crystal & space group & case & method & result & expt. \\
\hline
In3Ga5Sb8 & P3m1 & - & N12-SX & calculated smallest direct gap 0.201 eV & - \\
BeMgGeSiAs$_{4}$ & I-4, #82 & - & HSE06 & calculated smallest direct gap 1.832 eV; hole mass (harmonic mean over directions) 0.243 m_e; shear modulus (Hill average) 41.48 GPa; Young's modulus (Hill average) 104.1 GPa; elastic constant C11 108.7 GPa; elastic constant C12 49.81 GPa & - \\
TiCd$_{2}$Se$_{2}$S$_{2}$ & Fmm2, #42 & in the Cd$_{2}$SnSe$_{2}$S$_{2}$ lattice & LDA & calculated smallest direct gap 1.408 eV & - \\
SnCl$_{2}$ (stannous chloride) & C2/m, #12 & +2.4% (100) biaxial strain & HSE06 & calculated smallest direct gap 3.272 eV & unstrained SnCl2 (Pnma): band gap 3.9 eV (300 K, diffuse reflectance) \\
1T-HfSe2 & P-3m1 & -2.4% biaxial strain in the (0001) plane & HSE06+D3(BJ) & calculated smallest direct gap 2.059 eV & unstrained HfSe2 (1T, P-3m1): smallest direct gap 2.02 eV (reflectivity) \\
SnHgCuAgTe$_{4}$ & I-4, #82 & under an applied pressure of 2 GPa & HSE06 & calculated smallest direct gap 0.414 eV & - \\
K3RbGe2As4 & Cm & +1% uniaxial strain along [100] & DD-r2SCANH & calculated smallest direct gap 2.167 eV & - \\
AlRbTe$_{2}$ & I4/mcm, #140 & in the KAlTe$_{2}$ lattice & B3PW91 & calculated smallest direct gap 3.148 eV & - \\